DFT results

[DFT (LDA)] GeBi2Te4 (space group R3m) (remark: without LO-TO splitting): top zone-centre optical mode = 172 cm⁻¹ [measured: GeBi2Te4 (R-3m): highest zone-centre phonon 159.8 cm⁻¹ (single crystal, 4 K, Raman scattering)]